Calculated properties

Formula; Space group; System; Theory; Remark; Result; observed
ordered GaTe0.5Se0.5; P-3m1; (0001) in-plane biaxial strain of +1%; HSE06@PBE; -; calculated band gap 0.82 eV; GaTe0.5Se0.5 (alloy, monoclinic, C2/m): band gap 1.8 eV (nanostructure, photoluminescence)
TiZrPb2O6; R3m; -; SevenNet-l3i5 (machine-learned potential); -; volume 14.0 Å³ per atom; -
WTe2; -; two-dimensional (2D) nanosheet, uniaxial strain of +0.8% in the sheet plane, transverse to the shortest primitive vector; HSE06@PBE; doubtful: the step to a band edge, which was taken from another method's bands, may not hold here; electron affinity 3.10 eV; -
HfZr2TaN4; P4mm; -; LAK; -; density of states within about 0.2 eV of the Fermi level 0.329 states/eV per atom; -
AlGaInSb3; Imm2; -; HSE06@PBE; -; calculated band gap 0.84 eV; -
MgTl3; P6_3/mmc; -; DFT (LDA); doubtful; density of states within about 0.2 eV of the Fermi level 0.445 states/eV per atom; -
Ag2Mg; Immm; under uniaxial strain of -0.75% in the [001] direction; WC; -; "density of states within about 0.2 eV of the Fermi level 0.291 states/eV per atom; mean Fermi velocity 12.33 10⁵ m/s"; -
ordered Hf0.25Zr0.75Se2; C2/m; -; DFT-PBE; -; volume 22.4 Å³ per atom; -
AlB2-type HfB2; P6/mmm; -1.6% uniaxial strain along [0001]; MACE-MPA-0 (machine-learned potential); -; volume 9.9 Å³ per atom; unstrained HfB2 (P6/mmm): volume 9.90 Å³/atom (diffraction)
Zn2SnHfO6; R3; -; DFT-PBEsol; -; mean electron effective mass 0.27 electron masses; -
AlCoIrTi; Pmmm; -; DFT (LDA); -; net magnetic moment 0.11 μB per atom; -
TaSbO5; Cmcm; -; DFT-r2SCAN; -; calculated band gap 2.65 eV; -
AlInYN3; I4mm; -; PET-OMAD-S (machine-learned potential); -; volume 12.0 Å³ per atom; -
AlCo2Ti; P4/mmm; under uniaxial strain of -2.4% in the [001] direction; SevenNet-0 (machine-learned potential); -; volume 12.3 Å³ per atom; -
RbSO2F; P21/m; -; HSE06@PBE; -; calculated smallest direct gap 5.734 eV; -
wurtzite AlAs; -; -; GW (G0W0@LDA); -; calculated band gap 2.20 eV; AlAs (phase not stated): band gap 2.24 eV (4 K)
AlMn2As3; P-6m2; -; DFT-PBEsol; -; calculated band gap 0.00 eV; -
chalcopyrite InAgS2; -; -; SevenNet-0 (machine-learned potential); -; volume 25.4 Å³ per atom; volume 24.16 Å³/atom (diffraction)
Co2InSb; P21; -; DFT-PBE; -; mean distance from the Co site to its 7 nearest neighbours 2.649 Å; -
yellow InI3; -; (001) in-plane biaxial strain of +3%; DFT (LDA); -; volume 39.4 Å³ per atom; -
HfSnO4; Cmmm; -; DFT-PBEsol; -; volume 12.3 Å³ per atom; -
Pd6Ge2Si; P-6; -; PET-OMat-S (machine-learned potential); -; elastic constant C44 72.02 GPa; -
SnBe2LiGe; P4/nmm; -; PET-OMAD-S (machine-learned potential); -; volume 16.0 Å³ per atom; -
Zr3CN2; C2/m; -; optB88-vdW; -; volume 12.4 Å³ per atom; -
Cr2SbBi; P-6m2; -; PET-OMat-S (machine-learned potential); -; volume 21.8 Å³ per atom; -
InLiO2; R-3m; -; PBE+D3(BJ); -; volume 11.1 Å³ per atom; -
MgSnGe2O4; I4mm; -; r²SCAN0; -; calculated smallest direct gap 2.958 eV; -
SnMgGe2N4; Cm; -; HSE06@PBE; -; calculated band gap 1.64 eV; -
CuSnO2; Imma; -; rev-vdW-DF2; -; "density of states within about 0.2 eV of the Fermi level 0.455 states/eV per atom; spin polarisation near the Fermi level 12.63 %; largest spin moment on one atom 0.194 μB"; -
GaScO3; R3c; -; DFT-PBEsol; -; volume 10.6 Å³ per atom; -
Mn3Fe3Ga2; C2/m; +0.8% biaxial strain in the (010) plane; PET-OMat-S (machine-learned potential); -; "energy relative to the unstrained cell 0.633 meV/atom; mean in-plane stress, positive in tension 1.000 GPa"; -
MoWRe2O12; P4mm; (001) in-plane biaxial strain of -0.8%; DFT-PBEsol; -; strain normal to the (001) plane 0.532 %; -